Simulation summary

hexagonal BaGe$_{3}$ in P6$_{3}$/mmc by LDA (VWN) => density of states within about 0.4 eV of the Fermi level 0.317 states/eV per atom
tetragonal SnHf$_{4}$GeSi$_{2}$O$_{16}$ in P-4m2 by SevenNet-l3i5 (machine-learned potential) => volume 11.8 Å³/atom
orthorhombic NiGe by LDA => lattice constant a 5.236 Å, lattice constant b 3.428 Å, lattice constant c 5.674 Å, density 8.566 g/cm³, mean distance to the nearest neighbour 2.298 Å, shortest distance between two atoms 2.298 Å [observed: a = 5.4, b = 3.45, c = 5.85 Å (powder, X-ray diffraction, on the paper's own axes)]
stishovite (SiO$_{2}$), (001) surface, 8.1-Å-thick slab by HSE06@PBE => ionization potential 8.27 eV [observed: SiO2 (amorphous): ionisation energy 9.4 eV]
Pb2ZrSnO6 in Pmm2 by SevenNet-l3i5 (machine-learned potential) => volume 14.7 Å³/atom
Bi$_{2}$Sb$_{2}$Se$_{3}$S$_{3}$, 2D sheet by GGA-PBE => ionization potential 5.77 eV
B19 WIr in Pmma, (100) surface, 6.7 Å film by GGA-PBEsol => density of states within about 0.2 eV of the Fermi level 0.939 states/eV per atom
orthorhombic Ge$_{2}$N$_{2}$O in Cmc2$_{1}$ by GGA-PBE => volume 14.3 Å³/atom [observed: volume 13.68 Å³/atom (diffraction)]
thenardite (Na$_{2}$SO$_{4}$) in Fddd, (010) surface, 4.9-Å-thick slab by GGA-PBEsol => mean distance to the nearest neighbour 1.730 Å, distance between the film's outermost nuclei 4.142 Å, shortest distance between two atoms 1.481 Å
Sn3SiGe5C9 in P31m by GGA-PBEsol => volume 13.1 Å³/atom
trigonal Hg$_{3}$Cd$_{3}$S$_{5}$Se in P3m1 by PBEsol+D3(BJ) => formation energy -0.43 eV/atom
tetragonal ZrPb$_{2}$GeO$_{6}$ in I4mm, N$_\text{O}$ center (site 3 of 3), N doping level: 8.33% by GGA-PBEsol => net spin moment of the cell 0.917 μB
hexagonal ReHf$_{3}$S$_{8}$ in P-6m2, Sb$_\text{Hf}$ center (site 1 of 2), 1 of 9 replaced by vdW-DF2 (remark: doubtful: it includes the strain energy of another functional's geometry) => substitution energy 5.37 eV
orthorhombic PdS$_{2}$, 2D sheet, 4-layer-thick film by rVV10 => electron affinity 4.85 eV
monoclinic Al$_{3}$CuTi$_{2}$ in Cm, (010) surface, 7.7-Å-thick slab by SevenNet-0 (machine-learned potential) => surface energy 1.56 J/m2
GeTe, Ga substituting for Ge in a sheet, 12.5% Ga by r²SCAN (remark: doubtful) => work function 4.17 eV
stibnite-type Bi$_{2}$S$_{3}$, 2D sheet, thickness 1 layer by PBE+D3(BJ) => electron affinity 4.36 eV
orthorhombic VTaN$_{2}$ in Imm2, (100) surface, 8.6-Å-thick slab by GGA-PBE => density of states within about 0.2 eV of the Fermi level 0.662 states/eV per atom
monoclinic CoFeP$_{2}$S$_{6}$ in C2, 2D sheet, 2-layer-thick film by rev-vdW-DF2 => calculated band gap 0.00 eV
trigonal Si$_{2}$CGe in P3m1, (11-20) surface, 3.4-Å-thick slab by PET-OMat-S (machine-learned potential) => surface energy 0.41 J/m2
cubic AlZr$_{3}$ in Pm-3m, (111) surface, 10.1-Å-thick slab by r²SCAN => density of states within about 0.2 eV of the Fermi level 1.374 states/eV per atom
3R-MoS$_{2}$ in R3m, 2D sheet, 3-layer-thick film by LDA (remark: doubtful) => electron affinity 4.46 eV [observed: MoS2 (P63/mmc): electron affinity 4 eV]
rocksalt LiCl in Fm-3m, (001) surface, 10.1-Å-thick slab by revTPSS (remark: doubtful: it includes the strain energy of another functional's geometry) => surface energy 0.14 J/m2
trigonal AlGaNP in P3m1, (11-20) surface, 8.9-Å-thick slab by LDA => ionization potential 5.34 eV